Computed values

PET-OMAD-S (machine-learned potential) predicts that Na2SiAsP [Ima2, no. 46] has a volume of 22.7 Å^3/atom. WC predicts that GaAl [Cmcm, no. 63] (in the AlSb lattice) (remark: doubtful) has a density of states within about 0.2 eV of the Fermi energy of 0.666 states/eV per atom and a mean carrier speed at the Fermi energy of 8.287 10⁵ m/s. HISS predicts that AlAu6La2 [P-3m1, no. 164] has a calculated bandgap energy of 0.00 eV. rev-vdW-DF2 gives Al4Ga4Te3SeS4 [P3m1, no. 156] (uniaxial strain ε = -4.5% along [11-20]) (remark: doubtful) a hole conductivity effective mass (directional harmonic mean) of 0.255 m₀. DFT-LDA predicts that SiS2 [P42/nmc] has a volume of 19.8 Å^3/atom. When SiS2 (I-42d) is measured, the volume is 21.34 Å³/atom (diffraction). optB88-vdW predicts that Pt6Zr2B [Fm-3m, no. 225] has a volume of 16.0 Å^3/atom. rev-vdW-DF2 predicts that TaMo2Se2Te4 [P3m1, no. 156] (in the Mo2VSe2Te4 lattice) has a density of states within about 0.2 eV of the Fermi energy of 0.519 states/eV per atom. MACE-MPA-0 (machine-learned potential) predicts that Nb4Ta2TiZrGe4 [Pmm2, no. 25] (remark: without LO-TO splitting) has a highest phonon wavenumber at q = 0 (without LO–TO splitting) of 279 1/cm. DFT (PBEsol) predicts that AlZnMg6 [Cmmm, no. 65] (Cmmm-type ordering) has a calculated bandgap energy of 0.00 eV. SevenNet-0 (machine-learned potential) gives scheelite-type MoCaO4 (under biaxial strain of +1% in the (001) plane) a strain energy per atom of 1.079 meV/atom and a half-trace of the in-plane stress tensor (compression negative) of 1.240 GPa. DFT (PBEsol) predicts that Pb4SSe3 [Cmmm] has a compression modulus of 56 GPa. DFT (PBEsol) predicts that Al5Ni6Ge [Cmmm, no. 65] has a compression modulus of 174 GPa. HSE06 hybrid DFT gives Ca3N2 [P63/mmc] a calculated bandgap energy of 1.56 eV. As measured, Ca3N2 (α, anti-bixbyite, Ia-3) has a band gap of 1.55 eV. B1WC gives LiCd2GaSe3S [Cc] (remark: doubtful: it includes the strain energy of another functional's geometry) an E − E(Cm order, 67% unlike pairs) of 43.23 meV/atom. DFT (PBEsol) gives NbFeAs [P-62m] (remark: not the ground state) a modulus of rigidity (Hill average) of 95.68 GPa, a Young's modulus (Voigt–Reuss–Hill average) of 252.1 GPa, an elastic stiffness c11 of 350.5 GPa, an elastic stiffness c12 of 154.5 GPa, an elastic stiffness c13 of 182.4 GPa and an elastic stiffness c33 of 329.9 GPa. r²SCAN+rVV10 gives HfTaSeTe3 [Pm] (+2% biaxial strain in the (001) plane) a cell parameter a of 6.660 angstrom, a b-axis lattice constant of 3.837 angstrom, a cell parameter along the c axis of 6.636 angstrom, a volumetric mass density of 8.042 g/cm³, a mean nearest-neighbor separation of 2.731 angstrom and a smallest first-neighbour distance of selenium of 2.636 angstrom. HSE03 predicts that GaCrCo2O6 [R3, no. 146] (under biaxial strain of -1.6% in the (0001) plane) has a photon energy at which the absorption coefficient reaches 10 μm⁻¹ of 2.608 eV, a reflectance R at λ = 589 nm of 33.30 %, a refractive index at 589 nm of 3.729, an extinction coefficient k at 589 nm of 0.000, a refractive index at 193 nm of 2.324 and an extinction coefficient k at 193 nm of 1.241. rev-vdW-DF2 gives W2MoSe3Te3 [P3m1, no. 156] (1 GPa) a density of states within about 0.2 eV of the Fermi energy of 0.363 states/eV per atom. r²SCAN+rVV10 gives C6H4Br2O2S [Pc] an average electron effective mass of 0.97 m₀. optB88-vdW predicts that Sc2TaNbO8 [P2] has an average electron effective mass of 2.01 m₀. HSE06+D3(BJ) predicts that CH8N4O4S [P-1, no. 2] (remark: doubtful) has an average electron effective mass of 6.04 m₀. rev-vdW-DF2 predicts that SiSe2 [Ibam, no. 72] (remark: doubtful: it relaxed to a cell whose proportions differ from the given one's by over 8%) has a hole conductivity effective mass (directional harmonic mean) of 1.216 m₀. r2SCAN meta-GGA predicts that RhBaSi [P213, no. 198] has a cell parameter a of 6.641 angstrom, a volumetric mass density of 6.085 g/cm³ and a mean nearest-neighbor separation of 2.574 angstrom. MACE-MPA-0 (machine-learned potential) predicts that Fe4Ti3Si [Im-3m] has a lowest Γ-point phonon frequency excluding acoustic modes (imaginary reported as negative) of 194.8 1/cm. BEEF-vdW gives Sc2SeTe2 [R3m] a calculated direct gap Eg,dir of 1.079 eV. PET-OMat-S (machine-learned potential) predicts that Au6CoPd [I4/mmm, no. 139] has a compression modulus of 137 GPa. DFT (PBEsol) gives RuLaSr2O6 [P4/mmm, no. 123] (remark: doubtful) a density of states within about 0.2 eV of the Fermi energy of 0.321 states/eV per atom and a spin polarization ratio near the Fermi energy of -3.13 %. r2SCAN meta-GGA predicts that GeSi13 [Cm, no. 8] (uniaxial strain ε = +0.8% along [010]) has a hole conductivity effective mass (directional harmonic mean) of 0.216 m₀, a strain energy per atom of 0.688 meV/atom and an axial stress under uniaxial loading (tensile positive) of 1.364 GPa. HSE06 hybrid DFT gives Sn3Pb3Cd2S8 [Pmm2, no. 25] a calculated direct gap Eg,dir of 0.174 eV. GLLB-SC predicts that SiO2 [Cc, no. 9] (sheared by +1.5% between the [010] and [001] axes) has an average electron effective mass of 0.60 m₀. As measured, SiO2 (amorphous) has an electron mass of 0.5 m_e (film, tunnelling effective mass, thermally grown thin oxide, Fowler-Nordheim tunnelling). HSE12s predicts that Ti3Sn [Pm-3m] (-0.8% biaxial strain in the (001) plane) (remark: doubtful: the average over energy may be far from the value at the Fermi level itself, and can even change the other way) has a density of states within about 0.2 eV of the Fermi energy of 0.857 states/eV per atom. BLYP gives hexagonal ZrO [P-62m] a calculated bandgap energy of 0.00 eV.